First-principles data

[PBEsol] Cu3Ni2, (001)-oriented film, about 12 Å thick ({110} on the underlying cubic axes): unit-cell edge length a = 2.489 Å, b = 3.543 Å, nearest-neighbor distance averaged over all atoms = 2.450 Å, thickness d from the bottommost to the topmost atom = 11.03 Å
[PBE] Cu2O (Pn-3m, no. 224): unit-cell edge length a = 4.308 Å [experimental value: a = 4.27 Å]
[LDA] CsF3Tl (Fm-3m, no. 225): unit-cell edge length a = 9.306 Å, ρ = 6.498 g cm⁻³, nearest-neighbor distance averaged over all atoms = 2.413 Å, mean bond length at the Tl site for 6-fold coordination = 2.327 Å [experimental value: a = 9.545 Å (synchrotron powder XRD)]
[PBE] GaIn2O6Sc (R3, no. 146): unit-cell edge length a = 5.406 Å, unit-cell edge length c = 14.38 Å
[PBEsol] CoPtSi4 (P4/mmm, no. 123), Co-site Zn (Zn_Co), 1 in 4: unit-cell edge length a = 3.932 Å, unit-cell edge length c = 5.662 Å, average distance from the dopant site to its 8 nearest neighbors = 2.496 Å, relative variation of the volume per atom = 3.706 %
[PBE+D3(BJ)] S3SeSnTi (P3m1, no. 156), under +1.6% of biaxial strain in the (0001) plane: unit-cell edge length a = 3.615 Å, unit-cell edge length c = 11.43 Å
[PBE+D3(BJ)] MoSSe (P63mc, no. 186), S-site P (P_S), 1 in 8: unit-cell edge length a = 3.225 Å, unit-cell edge length c = 12.15 Å, average distance from the dopant site to its 3 nearest neighbors = 2.404 Å, relative variation of the volume per atom = -1.113 %
[LDA] Al3Co (Pm-3m, no. 221): unit-cell edge length a = 3.729 Å, ρ = 4.479 g cm⁻³, nearest-neighbor distance averaged over all atoms = 2.637 Å, minimum interatomic distance = 2.637 Å